Tm4Ni2InGe4 (C2/m): theory against experiment

### Volume
| source | value | notes |
|---|---|---|
| expt. | 19.06 Å³/atom | 293 K, diffraction |
| r2SCAN | 18.95 Å³/atom | calculated |
| PBE | 19.36 Å³/atom | calculated |